The (100) surface of NbVN2 (Imm2) (5.7 Å film) was studied in PBEsol, where its total magnetic moment per atom equals 0.23 μ_B/atom. Within r2SCAN+D3(BJ)-ATM, HfZrVTe2Se4 (#1) is found to have a total magnetic moment per atom of 0.14 μ_B/atom. The (11-20) surface of β-USi2 (P6/mmm) (4.0 Å film) was studied in LDA, where its total magnetic moment per atom equals 0.64 μ_B/atom. Within LDA, Mn2RuSn(110) surface (#216) (film thickness 4.3 Å) is found to have a total magnetic moment per atom of 1.81 μ_B/atom. FePd5Cu6(001) surface (#71) (film thickness 5.7 Å) was studied in WC, where its total magnetic moment per atom equals 0.33 μ_B/atom. IrCo2(11-20) surface (#187) (film thickness 6.5 Å) was studied in HSE06 (remark: not the ground state; doubtful: the run may have ended in a false, metastable or unconverged electronic or spin state), where its total magnetic moment per atom equals 1.62 μ_B/atom. Within HSE06, IrNi5 (#189) is found to have a total magnetic moment per atom of 0.80 μ_B/atom. Ni3Fe (#194) was studied in PBEsol, where its total magnetic moment per atom equals 1.15 μ_B/atom. Experimentally, Ni3Fe (Pm-3m) has a saturation moment per atom of 1.183 μB (magnetic induction). rhombohedral NdOF(0001) surface (film thickness 13.0 Å) was studied in r²SCAN (remark: doubtful: the cell isn't fully relaxed), where its total magnetic moment per atom equals 1.00 μ_B/atom. The (10-10) surface of Sc2TiZn6 (P6/mmm) (19.2 Å film) was studied in HSE06, where its total magnetic moment per atom equals 0.22 μ_B/atom. Within HISS, NbVAu10 (C2/m) (remark: not the ground state) is found to have a total magnetic moment per atom of 0.05 μ_B/atom. Within HSE06, LaCrSe3 (#62) is found to have a total magnetic moment per atom of 0.60 μ_B/atom. KUF6(11-20) surface (#148) (film thickness 3.8 Å) was studied in HSE06, where its total magnetic moment per atom equals 0.12 μ_B/atom. RbMgMnCl6 (C2) was studied in MS1, where its total magnetic moment per atom equals 0.44 μ_B/atom. A sheet of UNI (P4/nmm) (1 layer) was studied in BEEF-vdW, where its total magnetic moment per atom equals 0.67 μ_B/atom. Within HSE06, V3PO7(11-20) surface (#160) (film thickness 8.0 Å) is found to have a total magnetic moment per atom of 0.55 μ_B/atom. Within HISS, a sheet of CoC4N2H8O4 (C2/m) (1 layer) is found to have a total magnetic moment per atom of 0.16 μ_B/atom. Zr3ScCo8Al4 (Pm-3m) was studied in HSE06, where its total magnetic moment per atom equals 0.57 μ_B/atom. Within HSE06, FeCo2Pt5Ni2(110) surface (#123) (film thickness 5.7 Å) (remark: doubtful: the cells may be in different spin or electronic states, so their differences needn't come from the stated change) is found to have a total magnetic moment per atom of 1.23 μ_B/atom. VIrCoAl(110) surface (#216) (film thickness 8.3 Å) was studied in LDA, where its total magnetic moment per atom equals 0.04 μ_B/atom. Within HSE06, the (100) surface of Ir3Co (Imm2) (6.7 Å film) is found to have a total magnetic moment per atom of 1.02 μ_B/atom. CoNi2 (#141) was studied in PBEsol, where its total magnetic moment per atom equals 1.00 μ_B/atom. A (111) surface slab of CmPd3 (t ≈ 7 Å, Hf replacing the outermost Cm atoms) was studied in HSE06, where its total magnetic moment per atom equals 0.59 μ_B/atom. A (110) surface slab of MoMnAs (~8 Å thick, indexed on the ordered crystal's axes, outermost Mn replaced by Cr) was studied in PBEsol, where its total magnetic moment per atom equals 0.28 μ_B/atom.